Within r2SCAN+rVV10, a sheet of ZrSnS$_{2}$Se$_{2}$ (Cm, #8) (1-layer-thick film) (remark: doubtful) is found to have a work function Φ of 6.27 eV.
Within PBEsol, the (100) surface plane of HfPtGe$_{2}$ (Pmn2$_{1}$, #31) (slab thickness = 5.7 Å) is found to have a work function Φ of 4.45 eV.
A sheet of GeIn$_{2}$Te$_{4}$ (R$\bar{3}$m, #166) (2L) was studied in r2SCAN+rVV10, where its work function Φ equals 5.32 eV.
Within PBEsol, the (11$\bar{2}$0) surface plane of RuCoCu$_{2}$ (P3m1, #156) (slab thickness = 3.9 Å) is found to have a work function Φ of 4.47 eV.
Within LDA, the (010) surface plane of ZrTi$_{3}$N$_{4}$ (C2/m, #12) (slab thickness = 6.1 Å) is found to have a work function Φ of 3.54 eV.
The (110) surface of AgCdSb (F-43m) (4.6 Å film) was studied in PBEsol, where its work function Φ equals 4.08 eV.
The (001) surface plane of Ni$_{3}$In$_{2}$Sb$_{2}$ (C2/m, #12) (slab thickness = 5.1 Å) was studied in PBE, where its work function Φ equals 4.27 eV.
Within PBEsol, the (100) surface plane of TiNbO$_{4}$ (I$\bar{4}$m2, #119) (slab thickness = 7.9 Å) is found to have a work function Φ of 4.06 eV.
The (11-20) surface of NiTeSe (P3m1) (7.5 Å film) was studied in r²SCAN, where its work function Φ equals 4.82 eV.
A sheet of molybdenum(IV) telluride (P2$_{1}$/m, #11) (2L) was studied in LDA, where its work function Φ equals 4.69 eV. In the lab, MoTe2 (1T' (monoclinic), P21/m) shows a work function of 4.5 eV (film, UPS).
Within LDA, the (100) surface plane of Zr$_{3}$Ga$_{2}$ (P4/mbm, #127) (slab thickness = 3.6 Å) is found to have a work function Φ of 4.13 eV.
The (11-20) surface of ZrVC2 (R-3m) (4.7 Å film) was studied in r²SCAN, where its work function Φ equals 3.82 eV.
Within PBEsol, the (11$\bar{2}$0) surface plane of ThCd$_{2}$ (P6/mmm, #191) (slab thickness = 10.0 Å) is found to have a work function Φ of 3.99 eV.
The (0001) surface of hcp Mg (P63/mmc) (15.4 Å film) was studied in PBEsol, where its work function Φ equals 3.71 eV. Experimentally, it has a work function of 3.86 eV (hcp, (0001) face).
The (11$\bar{2}$0) surface plane of TiWCP (R3m, #160) (slab thickness = 7.8 Å) was studied in r²SCAN, where its work function Φ equals 4.27 eV.
The (110) surface of ScInN2 (P4/mmm) (9.1 Å film) was studied in PBE, where its work function Φ equals 3.92 eV.
The (110) surface plane of PdNiGe$_{2}$ (Pmm2, #25) (slab thickness = 9.7 Å) was studied in PBE, where its work function Φ equals 4.62 eV.
Within LDA, the (11-20) surface of Ti2ZrCN2 (P3m1) (9.3 Å film) is found to have a work function Φ of 3.17 eV.
The (110) surface plane of cubic zirconium(III) nitride (slab thickness = 9.7 Å) was studied in PBE, where its work function Φ equals 2.77 eV. When ZrN (Fm-3m) is measured, the work function is 3.9 eV.
A sheet of WReS$_{4}$ (Cm, #8) (1-layer-thick film) was studied in PBE+D3(BJ), where its work function Φ equals 4.39 eV.
Within vdW-DF2, the (100) surface plane of LaIrSi$_{3}$ (I4mm, #107) (slab thickness = 4.3 Å) is found to have a work function Φ of 4.03 eV.
The (010) surface plane of ZrTiSi$_{2}$ (Pmc2$_{1}$, #26) (slab thickness = 15.5 Å) was studied in LDA, where its work function Φ equals 3.98 eV.
Within PBE+D3, a sheet of Sr$_{2}$CuO$_{2}$I$_{2}$ (I4/mmm, #139) (1-layer-thick film) is found to have a work function Φ of 5.86 eV.
The (10$\bar{1}$0) surface plane of Ti$_{2}$CN (R$\bar{3}$m, #166) (slab thickness = 3.5 Å) was studied in PBEsol, where its work function Φ equals 3.42 eV.